Simulation summary

| formula | space group | system | functional | result | expt. |
|---|---|---|---|---|---|
| Al1 B1 P2 | R3m | - | GGA-PBEsol | density 2.615 g/cm³; mean distance to the nearest neighbour 2.076 Å; lattice constant a 3.506 Å; lattice constant c 17.86 Å; mean distance from the B site to its 4 nearest neighbours 2.075 Å | - |
| C3 Sc4 | R-3m | - | DFT-LDA | density 3.362 g/cm³; mean distance to the nearest neighbour 2.159 Å; lattice constant a 3.697 Å; lattice constant c 27.02 Å; mean distance from the Sc site to its 4 nearest neighbours 2.264 Å | - |
| Sc2SnSiO7 | Cm | - | GGA-PBEsol | density 4.090 g/cm³; mean distance to the nearest neighbour 1.823 Å; lattice constant a 6.486 Å; lattice constant b 8.738 Å; lattice constant c 5.103 Å; β of the conventional cell 101.8 ° | - |
| MnSe2 | Pa-3 | - | GGA-PBEsol | density 7.253 g/cm³; mean distance to the nearest neighbour 2.399 Å; lattice constant a 5.798 Å; mean distance from the Se site to its 4 nearest neighbours 2.441 Å | - |
| Mo1 Nb1 S2 Se2 | P3m1 | - | PBE+D3(BJ) | density 5.958 g/cm³; mean distance to the nearest neighbour 2.475 Å; lattice constant a 3.286 Å; lattice constant c 12.25 Å; mean distance from the Nb site to its 6 nearest neighbours 2.514 Å | - |
| hcp Hf | P63/mmc | - | GGA-PBE | density 13.14 g/cm³; mean distance to the nearest neighbour 3.137 Å; lattice constant a 3.208 Å; lattice constant c 5.064 Å; mean distance from the Hf site to its 12 nearest neighbours 3.172 Å | density 13.28 g/cm³ (hexagonal, 293 K), a = 3.195, c = 5.051 Å |
| Cl1 Sb1 Tl2 | P-6m2 | - | rev-vdW-DF2 | density 7.625 g/cm³; mean distance to the nearest neighbour 3.092 Å; lattice constant a 3.511 Å; lattice constant c 23.09 Å; mean distance from the Tl site to its first shell of neighbours 3.151 Å | - |
| C3 Ge3 Pb1 Si5 | P3m1 | - | rev-vdW-DF2 | density 5.220 g/cm³; mean distance to the nearest neighbour 2.210 Å; lattice constant a 3.166 Å; lattice constant c 22.04 Å; mean distance from the Pb site to its 10 nearest neighbours 3.249 Å | - |
| Al3PAs2 | I-4m2 | - | GGA-PBE | density 3.204 g/cm³; mean distance to the nearest neighbour 2.439 Å; lattice constant a 4.000 Å; lattice constant c 16.96 Å; mean distance from the Al site to its 4 nearest neighbours 2.449 Å | - |
| ordered Sn0.5Si0.5C2 | P3m1 | - | GGA-PBE | density 5.072 g/cm³; mean distance to the nearest neighbour 1.757 Å; lattice constant a 2.813 Å; lattice constant c 18.62 Å; mean distance from the C site to its 4 nearest neighbours 1.801 Å | - |
| ilmenite LiNbO3 | - | - | GGA-PBEsol | density 4.447 g/cm³; mean distance to the nearest neighbour 1.937 Å; lattice constant a 5.195 Å; lattice constant c 14.17 Å; shortest distance from Nb to another atom 1.887 Å | a = 5.212, c = 14.356 Å (diffraction); LiNbO3 (point group 3m, R3c): density 4.7 g/cm³ (single crystal) |
| SiGe7 | Pmm2 | - | DFT-LDA | density 5.084 g/cm³; mean distance to the nearest neighbour 2.407 Å; lattice constant a 3.954 Å; lattice constant b 12.96 Å; lattice constant c 6.839 Å; mean distance from the Si site to its 4 nearest neighbours 2.393 Å | - |
| Co7 Fe1 | P4/mmm | - | GGA-PBEsol | density 9.252 g/cm³; mean distance to the nearest neighbour 2.445 Å; lattice constant a 3.472 Å; lattice constant c 6.975 Å; mean distance from the Fe site to its 12 nearest neighbours 2.471 Å | - |
| Ti2S2SeTe | P3m1 | - | PBE+D3(BJ) | density 4.811 g/cm³; mean distance to the nearest neighbour 2.486 Å; lattice constant a 3.468 Å; lattice constant c 12.14 Å; mean distance from the Ti site to its 6 nearest neighbours 2.534 Å | - |
| rock-salt ZrN | Fm-3m | +2.4% biaxial strain in the (001) plane | r2SCAN meta-GGA | density 6.970 g/cm³; mean distance to the nearest neighbour 2.272 Å; shortest distance from N to its first shell of neighbours 2.272 Å; longest distance from N to its first shell of neighbours 2.349 Å; strain normal to the (001) plane -0.949 % | unstrained ZrN (NaCl type, Fm-3m): density 7.349 g/cm³ (X-ray density) |
| Ba1 P1 Se3 | P21/c | - | GGA-PBEsol | density 4.840 g/cm³; mean distance to the nearest neighbour 2.417 Å; lattice constant a 6.963 Å; lattice constant b 7.822 Å; lattice constant c 12.28 Å; β of the conventional cell 123.7 ° | a = 7.046 Å (single crystal, single-crystal X-ray diffraction, on the paper's own axes) |
| Al1 In1 N1 Sb1 | P3m1 | - | GGA-PBEsol | density 5.395 g/cm³; mean distance to the nearest neighbour 2.156 Å; lattice constant a 3.878 Å; lattice constant c 6.560 Å; mean distance from the N site to its 4 nearest neighbours 2.194 Å | - |
| L12 MgAg3 | Pm-3m | - | GGA-PBEsol | density 8.511 g/cm³; mean distance to the nearest neighbour 2.884 Å; lattice constant a 4.079 Å; mean distance from the Ag site to its 12 nearest neighbours 2.884 Å | a = 4.109 Å (diffraction) |
| Ga2AlN3 | P3m1 | P3m1 order with 33% unlike pairs | GGA-PBEsol | density 5.213 g/cm³; mean distance to the nearest neighbour 1.919 Å; lattice constant a 3.158 Å; lattice constant c 15.38 Å | - |
| Si4 V1 W1 | Cmmm | - | GGA-PBE | density 7.222 g/cm³; mean distance to the nearest neighbour 2.585 Å; lattice constant a 4.514 Å; lattice constant b 7.841 Å; lattice constant c 4.510 Å; mean distance from the V site to its 10 nearest neighbours 2.603 Å | - |
| Na8Al3InPb4 | P-6m2 | - | GGA-PBE | density 4.237 g/cm³; mean distance to the nearest neighbour 3.180 Å; lattice constant a 5.186 Å; lattice constant c 20.34 Å; mean distance from the Al site to its first shell of neighbours 3.253 Å | - |
| InAlO3 | P63/mmc | - | GGA-PBEsol | density 5.767 g/cm³; mean distance to the nearest neighbour 1.940 Å; lattice constant a 3.256 Å; lattice constant c 11.91 Å; mean distance from the In site to its 6 nearest neighbours 2.174 Å | - |
| Ga4Sb2AsP | P-42m | - | GGA-PBE | density 5.011 g/cm³; mean distance to the nearest neighbour 2.513 Å; lattice constant a 5.919 Å; lattice constant c 5.943 Å; mean distance from the Ga site to its 4 nearest neighbours 2.569 Å | - |
| Bi2 Sn1 Te4 | I-4m2 | - | GGA-PBE | density 6.882 g/cm³; mean distance to the nearest neighbour 3.150 Å; lattice constant a 6.333 Å; lattice constant c 12.60 Å; mean distance from the Sn site to its 6 nearest neighbours 3.163 Å | Bi2 Sn1 Te4 (trigonal, R-3m): density 7.49 g/cm³ (calculated from lattice parameters) |
| Ge1 Sc2 Te4 | I-4m2 | - | GGA-PBE | density 5.459 g/cm³; mean distance to the nearest neighbour 2.911 Å; lattice constant a 5.913 Å; lattice constant c 11.71 Å; mean distance from the Sc site to its 6 nearest neighbours 2.939 Å | - |
| ordered ZnSe0.5Te0.5 | R3m | - | GGA-PBEsol | density 5.568 g/cm³; mean distance to the nearest neighbour 2.490 Å; lattice constant a 4.145 Å; lattice constant c 20.29 Å; mean distance from the Zn site to its 4 nearest neighbours 2.539 Å | - |
| As2 W1 | I4/mmm | - | GGA-PBEsol | density 10.44 g/cm³; mean distance to the nearest neighbour 2.653 Å; lattice constant a 3.093 Å; lattice constant c 11.09 Å; mean distance from the As site to its 10 nearest neighbours 2.934 Å | - |
| BaCaSn2O6 | I-42m | - | GGA-PBEsol | density 6.340 g/cm³; mean distance to the nearest neighbour 2.174 Å; lattice constant a 5.685 Å; lattice constant c 8.280 Å; mean distance from the Sn site to its 6 nearest neighbours 2.070 Å | - |
| O4 Sn3 Sr1 | Cm | - | rev-vdW-DF2 | density 5.904 g/cm³; mean distance to the nearest neighbour 2.178 Å; lattice constant a 5.116 Å; lattice constant b 4.800 Å; lattice constant c 11.64 Å; β of the conventional cell 92.67 ° | - |
| Br3 Cl3 Cs2 Sn2 | Pmmm | - | GGA-PBE | density 3.703 g/cm³; mean distance to the nearest neighbour 3.082 Å; lattice constant a 5.766 Å; lattice constant b 5.895 Å; lattice constant c 11.21 Å | - |
| WSi2C3 | P3m1 | - | GGA-PBEsol | density 6.849 g/cm³; mean distance to the nearest neighbour 1.914 Å; lattice constant a 3.084 Å; lattice constant c 16.25 Å; mean distance from the W site to its 4 nearest neighbours 2.049 Å | - |
| L12 Ni3Ge | - | - | GGA-PBE | density 9.011 g/cm³; mean distance to the nearest neighbour 2.531 Å; lattice constant a 3.579 Å; mean distance from the Ge site to its 12 nearest neighbours 2.531 Å | a = 3.57 Å (ordered Cu3Au type) |